Computed values

Within r2SCAN, Ag3P11 in Cm is found to have an onset of strong absorption (10 per μm) of 1.987 eV, a reflectance at 589 nm of 37.81 %, a refractive index at 589 nm of 4.099, an extinction coefficient at 589 nm of 0.603, a refractive index at 193 nm of 1.851 and an extinction coefficient at 193 nm of 2.167. Within rev-vdW-DF2, CdI2-type silicon disulfide is found to have an onset of strong absorption (10 per μm) of 3.511 eV, a reflectance at 589 nm of 26.97 %, a refractive index at 589 nm of 3.160, an extinction coefficient at 589 nm of 0.042, a refractive index at 193 nm of 2.938 and an extinction coefficient at 193 nm of 2.801. Within PBEsol, Ba3Pb5O8 in I4mm is found to have an onset of strong absorption (10 per μm) of 2.529 eV, a reflectance at 589 nm of 27.75 %, a refractive index at 589 nm of 3.200, an extinction coefficient at 589 nm of 0.275, a refractive index at 193 nm of 1.555 and an extinction coefficient at 193 nm of 1.432. Y2Sc2InN5 in Immm was studied in HSE06, where its onset of strong absorption (10 per μm) equals 2.669 eV, its reflectance at 589 nm equals 26.36 %, its refractive index at 589 nm equals 3.111, its extinction coefficient at 589 nm equals 0.019, its refractive index at 193 nm equals 2.672 and its extinction coefficient at 193 nm equals 1.320. Within r2SCAN, BaAg2SnSe3Te in P1 (-2% (001) biaxial strain) is found to have an onset of strong absorption (10 per μm) of 2.058 eV, a reflectance at 589 nm of 29.56 %, a refractive index at 589 nm of 3.297, an extinction coefficient at 589 nm of 0.507, a refractive index at 193 nm of 1.701 and an extinction coefficient at 193 nm of 1.973. barium hexafluorozirconate in Fm-3m (-0.75% (110) biaxial strain) was studied in r2SCAN, where its onset of strong absorption (10 per μm) equals 8.104 eV, its reflectance at 589 nm equals 2.605 %, its refractive index at 589 nm equals 1.385, its extinction coefficient at 589 nm equals 0.000, its refractive index at 193 nm equals 1.526 and its extinction coefficient at 193 nm equals 0.000. MgCu2SiTe3S in Pc was studied in mBJ, where its onset of strong absorption (10 per μm) equals 2.203 eV, its reflectance at 589 nm equals 29.01 %, its refractive index at 589 nm equals 3.289, its extinction coefficient at 589 nm equals 0.367, its refractive index at 193 nm equals 2.053 and its extinction coefficient at 193 nm equals 1.890. In experiments on CO (P213), the refractive index is 1.3 (film, at 632.8 nm, 20 K, laser interferometry). Within r2SCAN+D3(BJ), α-CO in P213 is found to have an onset of strong absorption (10 per μm) of 6.415 eV, a reflectance at 589 nm of 3.093 %, a refractive index at 589 nm of 1.427, an extinction coefficient at 589 nm of 0.000, a refractive index at 193 nm of 1.925 and an extinction coefficient at 193 nm of 0.146. copper zinc silicon selenide in Pmn2_1 (pressurized to 1 GPa) was studied in HSE12, where its onset of strong absorption (10 per μm) equals 3.565 eV, its reflectance at 589 nm equals 22.34 %, its refractive index at 589 nm equals 2.793, its extinction coefficient at 589 nm equals 0.002, its refractive index at 193 nm equals 2.669 and its extinction coefficient at 193 nm equals 1.501. Within DD-PBE0, SrCaSn2O6 in P4/mmm is found to have an onset of strong absorption (10 per μm) of 5.881 eV, a reflectance at 589 nm of 8.824 %, a refractive index at 589 nm of 1.845, an extinction coefficient at 589 nm of 0.000, a refractive index at 193 nm of 2.120 and an extinction coefficient at 193 nm of 0.186. Mg2LaTaO6 in R-3 (pressurized to 10 GPa) was studied in r2SCAN, where its onset of strong absorption (10 per μm) equals 5.106 eV, its reflectance at 589 nm equals 12.04 %, its refractive index at 589 nm equals 2.062, its extinction coefficient at 589 nm equals 0.000, its refractive index at 193 nm equals 2.220 and its extinction coefficient at 193 nm equals 0.948. Sr2HgGe in Fm-3m was studied in HSE06, where its onset of strong absorption (10 per μm) equals 0.512 eV, its reflectance at 589 nm equals 68.94 %, its refractive index at 589 nm equals 1.708 and its refractive index at 193 nm equals 0.961. ytterbium(II) iodide in Pnnm was studied in PBEsol, where its onset of strong absorption (10 per μm) equals 4.400 eV, its reflectance at 589 nm equals 14.50 %, its refractive index at 589 nm equals 2.230, its extinction coefficient at 589 nm equals 0.000, its refractive index at 193 nm equals 2.076 and its extinction coefficient at 193 nm equals 1.756. tetragonal yttrium niobate (under biaxial strain of +2% in the (001) plane, other dimensions fixed) was studied in PBEsol, where its onset of strong absorption (10 per μm) equals 4.211 eV, its reflectance at 589 nm equals 16.68 %, its refractive index at 589 nm equals 2.381, its extinction coefficient at 589 nm equals 0.000, its refractive index at 193 nm equals 2.584 and its extinction coefficient at 193 nm equals 0.934. Within rev-vdW-DF2, HBr3 in P2_1/m is found to have an onset of strong absorption (10 per μm) of 2.056 eV, a reflectance at 589 nm of 24.00 %, a refractive index at 589 nm of 2.780, an extinction coefficient at 589 nm of 0.586, a refractive index at 193 nm of 1.879 and an extinction coefficient at 193 nm of 0.486. Experiment gives unstrained Al4CO4 (orthorhombic) a refractive index of 2.01 (at 589 nm, greatest principal value). aluminum tetraoxycarbide in Cmc2_1 (sheared by +4.5% between the [010] and [100] axes) was studied in PBEsol, where its onset of strong absorption (10 per μm) equals 4.991 eV, its reflectance at 589 nm equals 9.964 %, its refractive index at 589 nm equals 1.923, its extinction coefficient at 589 nm equals 0.000, its refractive index at 193 nm equals 2.367 and its extinction coefficient at 193 nm equals 0.778. Within r2SCAN, lithium barium orthosilicate in I-42m (-2% (100) biaxial strain) is found to have an onset of strong absorption (10 per μm) of 6.745 eV, a reflectance at 589 nm of 7.613 %, a refractive index at 589 nm of 1.762, an extinction coefficient at 589 nm of 0.000, a refractive index at 193 nm of 2.154 and an extinction coefficient at 193 nm of 0.083. Within r2SCAN, Rb2InBiBr6 in Fm-3m (with the lattice vectors of Rb2InBiI6) is found to have an onset of strong absorption (10 per μm) of 2.631 eV, a reflectance at 589 nm of 17.14 %, a refractive index at 589 nm of 2.407, an extinction coefficient at 589 nm of 0.115, a refractive index at 193 nm of 1.296 and an extinction coefficient at 193 nm of 0.372. As measured, Si (Fd-3m) has a refractive index of 3.49 (median index). ST12 silicon was studied in AM05, where its onset of strong absorption (10 per μm) equals 1.660 eV, its reflectance at 589 nm equals 61.65 %, its refractive index at 589 nm equals 7.127, its extinction coefficient at 589 nm equals 2.878, its refractive index at 193 nm equals 0.649 and its extinction coefficient at 193 nm equals 2.732. Sc4In3N7 in I4/mmm (pressurized to 12 GPa) was studied in SOGGA11-X, where its onset of strong absorption (10 per μm) equals 4.524 eV, its reflectance at 589 nm equals 18.46 %, its refractive index at 589 nm equals 2.507, its extinction coefficient at 589 nm equals 0.000, its refractive index at 193 nm equals 3.463 and its extinction coefficient at 193 nm equals 1.101. Sr2Mg2SiGe in Pmc2_1 was studied in B3LYP, where its onset of strong absorption (10 per μm) equals 2.030 eV, its reflectance at 589 nm equals 46.23 %, its extinction coefficient at 589 nm equals 0.709, its refractive index at 193 nm equals 0.953 and its extinction coefficient at 193 nm equals 1.927. Within r2SCAN, Sc2SSe2 in I41md (at 2 GPa) is found to have an onset of strong absorption (10 per μm) of 2.838 eV, a reflectance at 589 nm of 19.80 %, a refractive index at 589 nm of 2.603, an extinction coefficient at 589 nm of 0.000, a refractive index at 193 nm of 1.446 and an extinction coefficient at 193 nm of 1.332. TiSeS4 in P2/m (under biaxial strain of -3.6% in the (100) plane, other dimensions fixed) was studied in r2SCAN0, where its onset of strong absorption (10 per μm) equals 2.327 eV, its reflectance at 589 nm equals 42.12 %, its refractive index at 589 nm equals 4.697, its extinction coefficient at 589 nm equals 0.063, its refractive index at 193 nm equals 2.034 and its extinction coefficient at 193 nm equals 3.042. When CO2 (cubic) is measured, the refractive index is 1.4 (at 589 nm, solid CO2). carbon dioxide in Cmce was studied in HSE06+D3(BJ), where its onset of strong absorption (10 per μm) equals 9.735 eV, its reflectance at 589 nm equals 3.885 %, its refractive index at 589 nm equals 1.491, its extinction coefficient at 589 nm equals 0.000, its refractive index at 193 nm equals 1.619 and its extinction coefficient at 193 nm equals 0.000.